r²SCAN+rVV10 gives rhombohedral InAsF6 (R-3) an atomic volume of 14.4 Å³/atom.

Measurements on Sr2CuTeO6 (I4/m) find a highest zone-centre phonon of 750.6 cm⁻¹ (polycrystal, 295 K, Raman). r²SCAN+U predicts that Sr2CuTeO6 (I4/m) has an IIR of the most intense line of 2011 km/mol per formula unit, a total integrated infrared absorption intensity per unit volume of 53.34 km/mol per Å³, a fraction of the total IR intensity in the strongest line of 30 % and a maximum zone-center phonon frequency without the nonanalytic correction of 730 cm-1.

r²SCAN+rVV10 predicts that monoclinic ordered Hg0.4Cd0.4Zn0.2Se (C2) has an E_form of -0.54 eV atom⁻¹.

Boltzmann equation in r²SCAN gives cubic ytterbium difluoride (Fm-3m) a wave-like tunneling fraction of the lattice thermal conductivity at 300 K from the Boltzmann transport equation with r2SCAN of 5.53 % and a mean ratio of phonon line width to phonon frequency at 300 K (DFT-BTE, r2SCAN) of 4.80 %.

r²SCAN+rVV10 predicts that the cubic RhAsS(210) surface (P213) has a surface energy σ of 1.85 J/m^2.

optB86b-vdW predicts that cotunnite-type barium diiodide has a net spin moment of 0.00 μB per atom.

r²SCAN+rVV10 predicts that monoclinic LaGaSe2 (Pm) has a bulk modulus K of 65 GPa.

DFT (r2SCAN) predicts that tetragonal RhPd4 (I4/m) has a net spin moment of 0.62 μB per atom.